Simulation summary

PBEsol run on PtRhCu2 in C2/m finished: formation energy per atom = -0.05 eV/atom
rigid-ion Morse (force field) run on Mg2ZrTiO6 in P4/mmm, at 5 GPa, started as P4/mmm finished: volume = 12.2 Å3/atom
PBE+rVV10L run on PtAu in P-6m2 finished: volume = 16.5 Å3/atom
PBEsol run on TiWO5 in Pmn21, under biaxial strain of -0.5% in the (010) plane finished: a-axis lattice constant = 3.755 Å, lattice parameter b = 3.869 Å, c-axis length = 12.45 Å, crystal density = 5.723 g/cc, average distance from each atom to its closest neighbor = 1.797 Å, minimum first-shell distance around W = 1.755 Å
SevenNet-0 (machine-learned potential) run on Sc2GaBiO6 in Cm (remark: without LO-TO splitting) finished: highest-frequency Γ mode without LO–TO splitting = 615 cm^-1
MACE-MPA-0 (machine-learned potential) run on SnSi2O6 in C2, -1% strain applied along the [001] axis finished: ΔE vs. the undeformed cell = 0.314 meV atom⁻¹, stress along the uniaxial loading direction (positive for tension) = -0.668 GPa
PBEsol run on Fe2AlB2 in Cmmm finished: density of states within about 0.2 eV of the Fermi energy = 0.504 states/eV per atom, spin polarisation of the electronic states near the Fermi level = -10.71 %, maximum local spin moment = 1.163 Bohr magnetons; vs experimental value: ordered moment 1.19 μB (powder, for Fe, 2 K, saturation magnetization per Fe atom)
LDA run on SiGe5 in I-4m2, at a pressure of 3 GPa finished: calculated direct band gap = 0.474 eV
PBE run on cubic ZrO2 in Fm-3m, at a pressure of 6 GPa finished: volume = 10.8 Å3/atom; vs experimental value: ZrO2 (Fm-3m) at ambient pressure: volume 10.99 Å³/atom (diffraction)
LAK run on MoWS4, isolated sheet, εyy = +4.5%, other strain components zero, y in-plane and ⊥ shortest lattice vector finished: hole conductivity effective mass (directional harmonic mean) = 1.806 m_e
SevenNet-0 (machine-learned potential) run on LaSn2NbO6 in P4/mmm finished: formation energy per atom = -1.82 eV/atom
HSE06 run on SnSiGe in Cm, +1.6% biaxial strain in the (100) plane, other dimensions held finished: calculated direct band gap = 0.372 eV
PBE+U run on SrFeAlO4 in C2 finished: maximum local spin moment = 4.150 Bohr magnetons
PBE run on CdZn4Se5 in I-4m2, -0.8% strain applied along the [110] axis finished: average Poisson strain = 0.300 %
EAM (force field) run on WMo in C2/m, +0.5% strain applied along the [010] axis finished: volume = 15.8 Å3/atom
r2SCAN+rVV10 run on Re2SSeTe2 in P3m1 finished: density of states within about 0.2 eV of the Fermi energy = 0.832 states/eV per atom
PBE run on AlB2 in P6/mmm, +2.25% biaxial strain in the (10-10) plane, other dimensions held (remark: doubtful) finished: density of states within about 0.2 eV of the Fermi energy = 0.130 states/eV per atom
rVV10 run on Mo3S4Se2 in P-3m1 (remark: without LO-TO splitting) finished: highest-frequency Γ mode without LO–TO splitting = 378 cm^-1
PET-OMat-S (machine-learned potential) run on Zn4S2SeTe in P3m1, P3m1-type order, 40% pairs of dissimilar atoms finished: volume = 23.3 Å3/atom
LDA run on MoP in P-6m2, at 5 GPa finished: density of states within about 0.2 eV of the Fermi energy = 0.361 states/eV per atom, average Fermi velocity = 6.617 10⁵ m/s
LDA run on ZrPbS2Se2, isolated sheet (remark: doubtful) finished: work function Φ = 6.19 eV
PBEsol run on Pb2SnTiO6 in Amm2 finished: me* = 0.36 m_e
PBEsol run on LiAgCO3 in P21, P21 order with 67% unlike pairs finished: volume = 11.3 Å3/atom
MACE-MPA-0 (machine-learned potential) run on In5GaSbAs5 in Cm finished: isotropic shear modulus μ (Hill approximation) = 21.98 GPa, Hill-averaged Young's modulus = 57.50 GPa, νH = 0.308, empirically predicted hardness HV = 3.319 GPa, polycrystalline longitudinal sound velocity = 3.868 km s⁻¹, S-wave velocity of the polycrystalline material = 2.037 km s⁻¹